When ordered AlP$_{0.8}$As$_{0.2}$ (space group Imm2) is calculated with HSE06, the calculated direct gap E$_g$,dir is 2.145 eV.
When RbHS (space group R3m) (in the CsHS lattice) is calculated with PBEsol+D3(BJ)+SOC, the calculated direct gap E$_g$,dir is 2.660 eV.
When Zn$_2$HgCd$_5$Se$_8$ (space group P3m1) is calculated with PBEsol, the calculated direct gap E$_g$,dir is 0.160 eV.
When CdAg$_2$GeSe$_2$Te$_2$ (space group Fmm2) is calculated with HSE06, the calculated direct gap E$_g$,dir is 0.472 eV.
We ran B3PW91 on CuLuO$_2$ (space group R$\bar{3}$m) (under biaxial strain of +1% in the (10$\bar{1}$0) plane) and found that its calculated direct gap E$_g$,dir is 4.538 eV.
We ran PBEsol+D3(BJ) on ZnGaInO$_4$ (space group R3m) (+2% biaxial (0001) strain at constant perpendicular cell length) and found that its calculated direct gap E$_g$,dir is 1.072 eV. In experiments on unstrained ZnGaInO4 (R-3m), the band gap is 3.27 eV (powder, optical gap).
When AlGaInP$_3$ (space group P3m1) (under biaxial strain of +0.5% in the (0001) plane) is calculated with DD-RSH-CAM, the calculated direct gap E$_g$,dir is 1.929 eV.
We ran r2SCAN on chalcopyrite GaAgSe$_2$ (+0.8% strain applied along the [110] axis) and found that its calculated direct gap E$_g$,dir is 0.840 eV. As measured, unstrained GaAgSe2 (I-42d) has a band gap of 1.79 eV.
We ran HSE06 on B$_2$PSb (space group R3m) (P = 8 GPa) and found that its calculated direct gap E$_g$,dir is 2.509 eV.
When NbBiBa$_2$O$_6$ (space group R$\bar{3}$) is calculated with LDA, the calculated direct gap E$_g$,dir is 2.013 eV. When NbBiBa2O6 (double perovskite, R-3) is measured, the smallest direct gap is 3.24 eV (film, UV-vis transmission and reflection).
We ran evGW@r²SCAN on C$_2$HgN$_2$Se$_2$ (space group P2$_1$/c) and found that its calculated direct gap E$_g$,dir is 4.965 eV.
When CsCl$_2$ (space group C2/m) is calculated with HSE06, the calculated direct gap E$_g$,dir is 3.456 eV.
We ran rVV10 on HfSSe (space group P6$_3$mc) and found that its calculated direct gap E$_g$,dir is 1.531 eV.
We ran HSE06 on Sr$_4$SbBiO (space group I4mm) (in the Ba$_4$SbBiO lattice) and found that its calculated direct gap E$_g$,dir is 1.163 eV.
We ran HSE06 on Ge$_3$Si$_{11}$ (space group R3m) and found that its calculated direct gap E$_g$,dir is 1.955 eV.
When Sn3GeSe4 (space group Pm) (-2.25% uniaxial strain along [010]) is calculated with r2SCAN, the calculated direct gap E$_g$,dir is 1.173 eV.
When Mg$_2$Si$_2$P$_3$Sb (space group C2) is calculated with r²SCAN0, the calculated direct gap E$_g$,dir is 2.415 eV.
We ran HISS on w-BN (+1.12% [1$\bar{1}$00]/[11$\bar{2}$0] shear strain) and found that its calculated direct gap E$_g$,dir is 11.01 eV, its total energy per atom referenced to zero strain is 1.014 meV atom⁻¹ and its σ$_{shear}$ is 5.027 GPa. Measurements on BN (hexagonal (h-BN), P63/mmc) find a smallest direct gap of 6.45 eV (film, doped, 300 K, photocurrent excitation spectroscopy).
When ordered Sn$_{0.5}$Si$_{0.5}$O$_2$ (space group Pmmm) is calculated with HSE06, the calculated direct gap E$_g$,dir is 3.835 eV.
We ran HSE06+D3 on Sr$_2$SCl$_2$ (space group R$\bar{3}$m) (in the Sr$_2$SBr$_2$ lattice) and found that its calculated direct gap E$_g$,dir is 5.239 eV.
When BaHfSe3 (space group R-3c) (on the lattice of BaHfS3) is calculated with PBEsol, the calculated direct gap E$_g$,dir is 0.347 eV.
When ZnHg$_2$Be$_3$Te$_6$ (space group P3m1) is calculated with HSE06, the calculated direct gap E$_g$,dir is 1.074 eV and the reciprocal of the direction-averaged inverse hole effective mass is 0.307 m0.
We ran HSE06 on TlRb$_2$I$_3$ (space group Immm) (under biaxial strain of -1.5% in the (001) plane) and found that its calculated direct gap E$_g$,dir is 4.217 eV, its total energy per atom referenced to zero strain is 1.360 meV atom⁻¹ and its average in-plane normal stress (+ tensile, − compressive) is -0.304 GPa.
We ran B3PW91 on cubic Rb$_2$SiF$_6$ (space group Fm$\bar{3}$m) and found that its calculated direct gap E$_g$,dir is 9.766 eV.